r2SCAN+rVV10 predicts that Hg2BaK2Se4 in No. 12 has a volume of 31.1 Å³ per atom.
r2SCAN+rVV10 gives Bi5In2Ca in No. 139 a volume of 29.5 Å³ per atom.
DFT (r2SCAN) predicts that Pd2As2O7 in No. 12 has a volume of 14.2 Å³ per atom.
DFT (r2SCAN) predicts that Ca8In2Si in Immm has a volume of 31.5 Å³ per atom.
DFT (r2SCAN) gives TaBaF7 in No. 11 a volume of 14.6 Å³ per atom.
DFT (r2SCAN) gives Rh2TiS4 in C2/m a volume of 17.0 Å³ per atom.
r2SCAN+U predicts that Cr10Ni3O18 in No. 147 has a volume of 9.7 Å³ per atom.
DFT (r2SCAN) predicts that Ca2Ag3AuAl4 in P-4m2 has a volume of 20.6 Å³ per atom.
r2SCAN+U predicts that Ruddlesden-Popper Cr2Sr3O7 in No. 139 has a volume of 12.3 Å³ per atom.
DFT (r2SCAN) gives cubic K2SiF6 a volume of 14.4 Å³ per atom. When it is measured, the volume is 14.99 Å³/atom (diffraction).
DFT (r2SCAN) predicts that Ti4Mn3Rh in Pmmm has a volume of 13.7 Å³ per atom.
DFT (r2SCAN) predicts that InNiSm in No. 189 has a volume of 20.8 Å³ per atom.
DFT (r2SCAN) predicts that RhMgGd4 in No. 216 has a volume of 27.7 Å³ per atom.
r2SCAN+rVV10 predicts that MnTeS4 in No. 10 has a volume of 21.2 Å³ per atom.
r2SCAN+rVV10 predicts that PaScRb2S4 in No. 10 has a volume of 25.7 Å³ per atom.
r2SCAN+U gives V3Cu5TlO13 in No. 2 a volume of 12.2 Å³ per atom. In experiments on V3Cu5TlO13 (P-1), the volume is 12.24 Å³/atom (diffraction).
DFT (r2SCAN) predicts that Ti2PaNa3S6 in No. 12 has a volume of 20.1 Å³ per atom.
DFT (r2SCAN) gives GdAgSeS in P21 a volume of 23.8 Å³ per atom.
DFT (r2SCAN) gives BeHgO2 in No. 122 a volume of 10.8 Å³ per atom.
DFT (r2SCAN) gives B2 ZnPr a volume of 25.4 Å³ per atom. When it is measured, the volume is 25.00 Å³/atom (diffraction).
DFT (r2SCAN) gives PbPdDy in No. 189 a volume of 22.4 Å³ per atom.
r2SCAN+rVV10 gives C15H12O2 in P21 a volume of 9.1 Å³ per atom.
DFT (r2SCAN) gives Ir8MnY3 in No. 160 a volume of 17.4 Å³ per atom.
DFT (r2SCAN) predicts that Li4SeS in No. 141 has a volume of 16.6 Å³ per atom.